EAM (force field) predicts that platinum has a longitudinal speed of sound in a polycrystal of 4.111 km/s, a transverse speed of sound in a polycrystal of 1.700 km/s and an elastic Debye temperature of 231.9 K. Experimentally, Pt (Fm-3m) has a longitudinal speed of sound of 4.08 km/s (polycrystal), a transverse speed of sound of 1.67 km/s (298 K) and a Debye temperature of 229 K (calorimetric, low-temperature limit).

GFN1-xTB (tight binding) gives zinc-blende boron phosphide (+2.4% uniaxial strain along [001], other dimensions held) a mean electron effective mass of 0.53 electron masses. In the lab, unstrained BP (zincblende, F-43m) shows an electron mass of 0.67 m_e (300 K).

PBE+D3 predicts that GaB3P4 (space group P-43m) has a theoretical band gap of 0.42 eV.

GW (G₀W₀@PBE) predicts that GaAl2P2Sb (space group P3m1) (+2% uniaxial strain along [0001]) has a theoretical band gap of 0.51 eV.

PBE predicts that hexagonal WC (space group P-6m2) has a volume of 10.6 Å³ per atom. Experiment gives it a volume of 10.38 Å³/atom (diffraction).

PET-OMAD-S (machine-learned potential) gives calcium selenide (space group P63/mmc) a volume of 31.0 Å³ per atom.

PBEsol+U gives BeZn2S2Se (space group P3m1) (+1.5% biaxial strain in the (0001) plane) a theoretical smallest direct gap of 2.027 eV.

LDA predicts that CaAuP (space group F-43m) has a lowest optical phonon at the zone centre (negative if imaginary) of 126.0 cm⁻¹.